GGA-PBE run on Mn6AuGaC2 in P4/mmm, #123 finished: density of states at the Fermi level = 0.623 states/eV per atom, spin polarisation near the Fermi level = -55.13 %, largest spin moment on one atom = 2.647 μB
MS2 run on ordered Ta0.5Nb0.5N in P-6m2, #187, pressurized to 6 GPa finished: density of states at the Fermi level = 0.171 states/eV per atom, mean Fermi velocity = 4.702 10⁵ m/s
LDA run on Ta2CrC2 in R-3m finished: density of states at the Fermi level = 0.613 states/eV per atom, spin polarisation near the Fermi level = 63.81 %, largest spin moment on one atom = 1.332 μB
GGA-PBEsol run on PbVCO in P3m1, #156 finished: density of states at the Fermi level = 0.199 states/eV per atom, mean Fermi velocity = 5.225 10⁵ m/s
r²SCAN run on ordered Sn0.5Ge0.5 in R-3m, #166 finished: density of states at the Fermi level = 0.121 states/eV per atom
GGA-PBE run on Ni in Im-3m finished: density of states at the Fermi level = 1.479 states/eV per atom, mean Fermi velocity = 3.045 10⁵ m/s, spin polarisation near the Fermi level = -57.03 %, largest spin moment on one atom = 0.545 μB [lab value: Ni (Fm-3m): ordered moment 0.62 μB (for Ni, neutron scattering)]
GGA-PBE run on ordered Hf0.25Ti0.75N in P4/mmm, #123 finished: density of states at the Fermi level = 0.436 states/eV per atom
GGA-PBE run on HfZrCSe in R3m, #160, biaxial ε∥ = +2.4%, (0001) plane (remark: doubtful: the smearing may have much effect on the result) finished: density of states at the Fermi level = 0.221 states/eV per atom
GGA-PBE run on YInAlSb3 in I4mm, #107 finished: density of states at the Fermi level = 0.473 states/eV per atom
r²SCAN run on CdI2-type VTe2 finished: density of states at the Fermi level = 0.643 states/eV per atom, mean Fermi velocity = 2.552 10⁵ m/s, spin polarisation near the Fermi level = 74.04 %, largest spin moment on one atom = 1.458 μB
SCAN run on IrPd3 in P-6m2, at 2 GPa finished: density of states at the Fermi level = 1.657 states/eV per atom
GGA-PBEsol run on NbVSi2 in Cmmm, #65 finished: density of states at the Fermi level = 0.660 states/eV per atom, mean Fermi velocity = 4.876 10⁵ m/s
LDA run on Al4C2Ge in R3m, #160, pressurized to 3 GPa finished: density of states at the Fermi level = 0.249 states/eV per atom
GGA-PBE run on Sn4CuAu3 in P-3m1, #164, +2% biaxial strain in (0001), no Poisson relaxation finished: density of states at the Fermi level = 0.360 states/eV per atom, energy relative to the unstrained cell = 8.192 meV/atom, mean in-plane stress, positive in tension = 2.969 GPa
GGA-PBEsol run on ScFe4AlN2 in P-6m2, #187 (remark: not the ground state) finished: density of states at the Fermi level = 1.239 states/eV per atom, spin polarisation near the Fermi level = -56.20 %, largest spin moment on one atom = 0.690 μB
WC run on NbMoS4 in P-6m2, #187, biaxial ε∥ = +3%, (0001) plane finished: density of states at the Fermi level = 0.481 states/eV per atom
GGA-PBEsol run on zincblende HfN finished: density of states at the Fermi level = 0.320 states/eV per atom, energy relative to the P63/mmc structure = 336.4 meV/atom
rev-vdW-DF2 run on Pb2ZnH6 in I4/mmm, #139 finished: density of states at the Fermi level = 0.147 states/eV per atom
GGA-PBEsol run on RuWO5 in Amm2, #38, biaxial ε∥ = -0.75%, (100) plane finished: density of states at the Fermi level = 0.247 states/eV per atom, energy relative to the unstrained cell = 2.533 meV/atom, mean in-plane stress, positive in tension = -4.237 GPa
r²SCAN run on PbRuO3 in Pm-3m, #221 finished: density of states at the Fermi level = 0.252 states/eV per atom, spin polarisation near the Fermi level = -61.09 %, largest spin moment on one atom = 1.271 μB
LDA run on TaSnSe4 in P2/m, #10, uniaxial strain ∥ [001]: +1.5% finished: density of states at the Fermi level = 0.506 states/eV per atom, uniaxial stress, positive in tension = 1.389 GPa
GGA-PBE run on cubic Laves phase TiCo2, uniaxial strain ∥ [001]: +1.5% finished: density of states at the Fermi level = 1.534 states/eV per atom, energy relative to the unstrained cell = 2.025 meV/atom, uniaxial stress, positive in tension = 3.399 GPa
GGA-PBE run on ordered CoGa0.5Al0.5 in P4/mmm, #123 finished: density of states at the Fermi level = 0.518 states/eV per atom, mean Fermi velocity = 2.564 10⁵ m/s
GGA-PBEsol run on ordered HgTe0.5S0.5 in R-3m, #166, at the lattice parameters of Pb2TeS finished: density of states at the Fermi level = 0.782 states/eV per atom
AM05 run on Hf4In2BO in P-3m1, #164 finished: density of states at the Fermi level = 0.489 states/eV per atom
LDA run on CsCu4Se3 in P4/mmm, #123 finished: density of states at the Fermi level = 0.372 states/eV per atom
r2SCAN+rVV10 run on hexagonal close-packed Ru (remark: doubtful) finished: density of states at the Fermi level = 0.762 states/eV per atom
r²SCAN run on PdPbBi in I4mm, #107 finished: density of states at the Fermi level = 0.388 states/eV per atom, mean Fermi velocity = 9.255 10⁵ m/s
LDA run on Pb2Ga2Te5 in P-3m1, #164 (remark: doubtful) finished: density of states at the Fermi level = 0.454 states/eV per atom
GGA-PBE run on LaPtInSi2 in Pmm2 finished: density of states at the Fermi level = 0.376 states/eV per atom
LDA run on Ru3PtRh2 in P3m1, #156, biaxial ε∥ = -3%, (0001) plane finished: density of states at the Fermi level = 1.131 states/eV per atom, mean in-plane stress, positive in tension = -23.17 GPa
PBE+D3(BJ) run on zeta′-Ag2Ga, pressurized to 1.5 GPa (remark: doubtful) finished: density of states at the Fermi level = 0.344 states/eV per atom